First-principles data

At the r2SCAN+rVV10 level, Pt3NiTi (space group Cm) shows an E_f of -0.6 eV per atom.

At the r2SCAN level, NaAg2InCl6 (space group R3) (-3% biaxial strain in the (0001) plane) (remark: without LO-TO splitting) shows an ω_max(Γ) of 277 cm-1.

At the HISS+SOC level, TiSi6C7 (space group R3m) shows a computed E_gap of 1.8 eV.

At the PBEsol level, Mo2N (space group R-3m) (at 8 GPa) (remark: without LO-TO splitting) shows an ω_max(Γ) of 659 cm-1.

According to PBEsol, Al3Cu2Y (space group P6/mmm) (+3% shear strain between [0001] and [11-20]) (remark: without LO-TO splitting) has an ω_max(Γ) of 472 cm-1.

At the PBEsol level, Ge3C (space group R-3m) (remark: without LO-TO splitting) shows an ω_max(Γ) of 637 cm-1.

According to r2SCAN+D3(BJ), Pt2TiSe5Te (space group Cm) (at 1.5 GPa) has a DOS within ~0.2 eV of EF of 0.115 states/eV per atom.

At the r2SCAN level, In2Ba2O5 (space group P21/c) shows a volume of 23 Å³ per atom. Measurements on In2Ba2O5 (Ima2) find a volume of 16.97 Å³/atom (diffraction).

At the PBEsol level, Ba4N2HBr (space group R-3m) (+1.5% biaxial strain in the (0001) plane) shows a minimum optical phonon frequency ω_min at the Γ point (imaginary modes negative) of 21.35 cm-1.

At the r2SCAN level, In9Al3Ru4 (space group P1) (+2.4% biaxial strain in the (001) plane, other dimensions held) shows an energy difference ΔE with respect to the unstrained lattice of 15.78 meV per atom and a ⟨σ∥⟩ (tension positive) of 4.702 GPa.

According to HSE06, Ta7Al (space group Cmmm) (on the lattice of V7Al) has a DOS within ~0.2 eV of EF of 0.512 states/eV per atom.

According to TM, AlNbTi (space group P63/mmc) has a DOS within ~0.2 eV of EF of 0.448 states/eV per atom.

According to PBEsol, Sn3Pb3Si2 (space group P3m1) (+1% biaxial strain in the (0001) plane) has a volume of 33 Å³ per atom.

At the r2SCAN level, Ga3Al2BAs6 (space group P3m1) (+0.8% biaxial strain in the (0001) plane) (remark: without LO-TO splitting) shows an ω_max(Γ) of 635 cm-1.

At the PBEsol level, PtPdSr2As2 (space group Pc) shows a longitudinal acoustic velocity (polycrystalline average) of 4.098 km/s, an aggregate shear-wave velocity VS of 2.141 km/s and a Debye temperature from elastic constants of 252.0 K.

According to PBEsol, Sr3MgIn2 (space group P4/mmm) has a bulk elastic modulus of 27 GPa.

At the HSE06 level, NbRu2Mo5 (space group I4/mmm) shows a DOS within ~0.2 eV of EF of 1.011 states/eV per atom.

At the optB86b-vdW level, Hf3Sr3Sb2P4 (space group P-1) (on the lattice of Ba3Hf3Sb2P4) shows a DOS within ~0.4 eV of EF of 0.217 states/eV per atom.

According to EAM (force field), WTa2 (space group P4/nmm) (remark: without LO-TO splitting) has an ω_max(Γ) of 163 cm-1.

At the HSE06 level, InAu2Ni (space group P4/mmm) shows a minimum optical phonon frequency ω_min at the Γ point (imaginary modes negative) of 66.82 cm-1.

At the PET-OMat-S (machine-learned potential) level, Rh2Mn2Ca2As3P (space group C2) shows a bulk elastic modulus of 76 GPa.

According to BEEF-vdW, Zr2Y4CN5 (space group C2/m) has a volume of 14 Å³ per atom.

According to HSE06+D3, InSiS3 (space group P-31m) (+1% biaxial strain in the (0001) plane) has a lattice parameter a of 6.250 Å, a lattice parameter c of 6.674 Å, a ρ_calc of 3.517 g/cm3, a mean nearest-neighbour (NN) spacing of 2.243 Å, a shortest In–neighbor distance in the first coordination shell of 2.671 Å and a distance from indium to the furthest atom in its first coordination sphere of 2.671 Å.

According to HISS, Be3ZnS3Te (space group R3m) has a volume of 17 Å³ per atom.